Calculated properties

Crystal & Symmetry & Case & Theory & Remark & Result & experiment \\
\hline
ordered PbS$_{0.5}$Se$_{0.5}$ & R$\bar{3}$m & - & hybrid DFT (HSE06) & - & calculated band gap 0.95 eV & PbS0.5Se0.5 (alloy, Fm-3m): band gap 0.33 eV (300 K) \\
YScAlN$_{3}$ & P3m1 & +1% biaxial strain parallel to (0001) & DFT (PBEsol) & - & strain normal to the (0001) plane -0.458 % & - \\
ordered Si$_{0.5}$Ge$_{0.25}$Sn$_{0.25}$ & P$\bar{6}$m2 & - & DFT (r2SCAN) & - & density of states within about 0.2 eV of the Fermi level 0.112 states/eV per atom & - \\
InB3P4 & P-43m & - & SCAN & doubtful: the gap is so narrow that the bands may be inverted & hole mass (harmonic mean over directions) 0.272 m_e & - \\
Ca$_{3}$SbPO$_{8}$ & R3m & constrained to the Ca$_{3}$AsPO$_{8}$ lattice & LAK & - & electron effective mass 0.49 m_e & - \\
Sn4As3 & R-3m & +2.4% uniaxial strain along [1-100] & DFT (PBEsol) & - & energy relative to the unstrained cell 3.090 meV/atom; uniaxial stress, positive in tension 1.666 GPa & - \\
ordered CdSe$_{0.75}$Te$_{0.25}$ & Cm & +3.38% shear, axes [010] and [100] & DFT (PBEsol) & doubtful: the gap is so narrow that the bands may be inverted & electron effective mass 0.04 m_e & - \\
EuGaO$_{3}$ & C2/m & uniaxial [100] strain of -0.8% & DFT (PBEsol) & - & lattice constant a 12.80 Å; lattice constant b 3.683 Å; lattice constant c 5.823 Å; density 6.536 g/cm³; mean distance to the nearest neighbour 1.973 Å; shortest distance from Eu to its first shell of neighbours 2.292 Å & - \\
ScInTe$_{3}$ & - & 2D slab & hybrid DFT (HSE06) & doubtful & electron affinity 3.54 eV & - \\
PtHgSe2 & C2/m & - & PET-MAD-S 1.6 (machine-learned potential) & doubtful: it relaxed to a cell whose proportions differ from the given one's by over 8% & formation energy -0.31 eV/atom & - \\
BiMn$_{2}$SbO$_{6}$ & R3 & - & MACE-MPA-0 (machine-learned potential) & - & lowest optical phonon at the zone centre (negative if imaginary) 59.60 cm⁻¹ & - \\
PrLuAgZn & P4mm & - & DFT (PBEsol) & - & density 9.155 g/cm³; mean distance to the nearest neighbour 3.000 Å; lattice constant a 3.470 Å; lattice constant c 7.369 Å; mean distance from the Lu site to its 8 nearest neighbours 2.955 Å & - \\
Sc2Se2Te & I-4m2 & - & RPBE & - & formation energy -1.29 eV/atom & - \\
Ti$_{3}$MoSi$_{3}$Ge & Pm & - & DFT (PBE) & doubtful: it includes the strain energy of another functional's geometry & formation energy -0.39 eV/atom & - \\
ordered KCl$_{0.5}$Br$_{0.5}$ & R$\bar{3}$m & - & DFT (PBEsol) & - & lattice constant a 4.503 Å; lattice constant c 22.12 Å; density 2.482 g/cm³; mean distance to the nearest neighbour 3.162 Å; shortest distance from K to its first shell of neighbours 3.136 Å; longest distance from K to its first shell of neighbours 3.240 Å & - \\
Al$_{4}$N$_{3}$Sb & P3m1 & - & r2SCAN+D3(BJ) & doubtful: the cell may not be fully relaxed & density 2.750 g/cm³; lattice constant c 38.62 Å & - \\
Pb3NP & Pm-3m & - & DFT (PBEsol) & - & calculated band gap 0.00 eV & - \\
GaTaAs$_{2}$Br$_{2}$ & Pm & - & PET-MAD-S 1.6+D3(BJ) (machine-learned potential) & - & volume 23.4 Å³/atom & - \\
ZrNbN$_{2}$ & Imma & uniaxial [100] strain of +0.5% & DFT (PBE) & - & density of states within about 0.4 eV of the Fermi level 0.392 states/eV per atom & - \\
PbHfNAs & P3m1 & - & rev-vdW-DF2 & - & volume 21.9 Å³/atom & - \\
Hf$_{5}$C$_{4}$N & R$\bar{3}$m & - & MACE-MPA-0 (machine-learned potential) & - & elastic constant C44 197.7 GPa; Poisson's ratio (Hill average) 0.215; longitudinal speed of sound in a polycrystal 6.498 km/s; transverse speed of sound in a polycrystal 3.916 km/s; elastic Debye temperature 557.4 K & - \\
CoNi2Al3 & C2/m & - & revPBE & - & density of states within about 0.4 eV of the Fermi level 0.595 states/eV per atom & - \\
VNbCN & P3m1 & -3% biaxial strain parallel to (0001) & DFT (PBEsol) & - & volume 9.2 Å³/atom & - \\
Li$_{2}$Sn$_{2}$C$_{3}$ & R3m & -0.8% biaxial strain parallel to (0001) & PET-OMAD-S (machine-learned potential) & - & volume 13.7 Å³/atom & - \\
Pb2OS & R-3m & - & WC & - & density of states within about 0.2 eV of the Fermi level 0.020 states/eV per atom; shear modulus (Hill average) 34.45 GPa; Young's modulus (Hill average) 90.59 GPa; elastic constant C11 120.5 GPa; elastic constant C12 60.89 GPa; elastic constant C13 63.59 GPa & - \\
FeCoNi$_{2}$ & Pmma & - & MACE-MPA-0 (machine-learned potential) & - & lowest optical phonon at the zone centre (negative if imaginary) 129.2 cm⁻¹ & - \\
rock-salt gallium(III) nitride & Fm$\bar{3}$m & uniaxial [111] strain of +1.6%, laterally clamped & HSE06@PBE & - & calculated smallest direct gap 3.144 eV & unstrained GaN (hexagonal, P63mc): band gap 3.5 eV (0 K) \\
Sn2O & I41/amd & on the lattice of Sn2N & DFT (PBEsol) & - & mean distance to the nearest neighbour 2.324 Å; mean distance from the O site to its 6 nearest neighbours 2.461 Å & - \\
KLaZrTiO6 & I-4 & +1.5% biaxial strain in the (001) plane & DFT (r2SCAN) & - & calculated band gap 2.95 eV & - \\
ordered Sc$_{0.5}$In$_{0.5}$N & R$\bar{3}$m & - & WC & doubtful: it includes the strain energy of another functional's geometry & energy relative to the C2/m order -12.57 meV/atom & - \\
ScZnAlO$_{4}$ & R3m & -1.2% biaxial strain parallel to (0001) & DFT (r2SCAN) & - & calculated band gap 3.83 eV & - \\
Cu$_{2}$WS$_{2}$Se$_{2}$ & - & 2D slab, both in-plane lattice constants changed by -1.6% & SevenNet-l3i5 (machine-learned potential) & - & energy relative to the unstrained cell 2.923 meV/atom; mean in-plane stress, positive in tension -0.695 N/m & - \\